Y4SrS5 [R-3m] by PET-OMat-S (machine-learned potential) -> volume 22.2 Å³/atom
C8H18N2S4 [C2/m] by HSE06+D3 -> volume 11.1 Å³/atom
Bi4CaSrBa2Cu4 [C2/m] by GGA-PBEsol -> volume 27.3 Å³/atom
Bi2NdO4Cl [P4/mmm] by r²SCAN -> volume 17.4 Å³/atom; vs experiment: volume 17.16 Å³/atom (diffraction)